Calculated properties

Sr<sub>2</sub>CoZnO<sub>2</sub>Se<sub>2</sub> (space group P3m1) by mBEEF => largest spin moment on one atom 2.473 μB
ordered Sn<sub>0.125</sub>Ge<sub>0.125</sub>Si<sub>0.75</sub> (space group I-4), -1.2% biaxial strain in the (100) plane by GFN1-xTB (tight binding) => energy relative to the unstrained cell 2.582 meV/atom, mean in-plane stress, positive in tension -1.497 GPa
ordered HgS<sub>0.75</sub>Te<sub>0.125</sub>Se<sub>0.125</sub> (space group Pm) by PBEsol => volume 27.0 Å³ per atom
La<sub>2</sub>Pd<sub>5</sub>PtSi (space group Cm) by vdW-DF-cx => calculated band gap 0.00 eV
Y<sub>3</sub>GaO<sub>6</sub> (space group Cmc2<sub>1</sub>), at 10 GPa by HLE17 => calculated smallest direct gap 5.127 eV; vs measured: Y3GaO6 (Cmc21) at ambient pressure: band gap 5.49 eV (powder, UV-visible absorption)
Fe<sub>6</sub>IrGa (space group R-3m) by HSE12 => density of states within about 0.2 eV of the Fermi level 0.260 states/eV per atom, spin polarisation near the Fermi level -13.01 %, largest spin moment on one atom 3.404 μB
nickel(II) oxide (NiO) (space group R-3m), +1.5% uniaxial strain along [1-100] by PBEsol+SOC (remark: doubtful) => electron effective mass 0.92 electron masses
discandium carbide (Sc<sub>2</sub>C) (space group P-3m1), -2.25% biaxial strain in the (0001) plane by r2SCAN => strain normal to the (0001) plane 0.416 %
Si (space group P42/mnm) by AM05 => onset of strong absorption (10 per μm) 1.985 eV, reflectance at 589 nm 41.60 %, refractive index at 589 nm 4.536, extinction coefficient at 589 nm 0.649, refractive index at 193 nm 0.858, extinction coefficient at 193 nm 2.698; vs measured: Si (Fd-3m): refractive index 3.42 (mid-infrared)
TaTi<sub>2</sub>Se<sub>4</sub>Te<sub>2</sub> (space group P3m1), +2% biaxial strain in the (0001) plane by rev-vdW-DF2 => calculated band gap 0.00 eV
MgNi2Ga (space group Fm-3m) by r2SCAN+rVV10 => volume 12.4 Å³ per atom
LaScO3 (space group P3m1) by PBEsol => formation energy -3.44 eV per atom
Pb<sub>3</sub>Nb<sub>2</sub>TiO<sub>9</sub> (space group P-3m1) by r2SCAN => volume 13.0 Å³ per atom
Hf<sub>4</sub>Ni<sub>4</sub>BiSb<sub>3</sub> (space group Fmm2) by r2SCAN+D3(BJ) => density of states within about 0.4 eV of the Fermi level 0.559 states/eV per atom
NiAs-type VS (space group P63/mmc) by r2SCAN => density of states within about 0.2 eV of the Fermi level 0.764 states/eV per atom, mean Fermi velocity 3.554 10⁵ m/s
WCoCu<sub>4</sub> (space group F-43m) by MACE-MPA-0 (machine-learned potential) (remark: without LO-TO splitting) => highest zone-center phonon 374 cm⁻¹
Ba<sub>2</sub>SnTiO<sub>6</sub> (space group Fm-3m), -3% uniaxial strain along [110] by HSE06 => calculated smallest direct gap 4.681 eV, energy relative to the unstrained cell 11.15 meV/atom, uniaxial stress, positive in tension -8.827 GPa
ordered Mg<sub>0.5</sub>Zn<sub>0.5</sub>O (space group Cm), -0.8% biaxial strain in the (001) plane by PBEsol+D3 => electron effective mass 0.26 electron masses
C10H10AuN2S8 (space group #2) by GW (G0W0@r2SCAN) (remark: doubtful) => calculated band gap 0.86 eV
ordered Hg<sub>0.6</sub>Zn<sub>0.4</sub>S (space group I-4m2) by PBEsol => bulk modulus 67 GPa
ZnLi2GeS4 (space group Ama2) by SevenNet-l3i5+D3(BJ) (machine-learned potential) => shear modulus (Hill average) 18.23 GPa, Young's modulus (Hill average) 48.82 GPa, highest zone-centre vibration of the computed cell 464.3 cm⁻¹, energy relative to the I-4 order 12.14 meV/atom, Poisson's ratio (Hill average) 0.339, longitudinal speed of sound in a polycrystal 4.996 km/s
Au6InSn (space group Cmmm) by r2SCAN => lattice constant a 7.354 Å, lattice constant b 11.29 Å, lattice constant c 3.707 Å, density 15.27 g/cm³, mean distance to the nearest neighbour 2.802 Å, shortest distance from Sn to its first shell of neighbours 2.836 Å
C<sub>14</sub>H<sub>20</sub>CuF<sub>12</sub>N<sub>2</sub>O<sub>2</sub> (space group P2/c), at 1.5 GPa by PBEsol+SOC => magnetic moment 0.02 μB per atom
FePbGe (space group P4<sub>2</sub>/mcm) by MACE-MPA-0 (machine-learned potential) => volume 18.6 Å³ per atom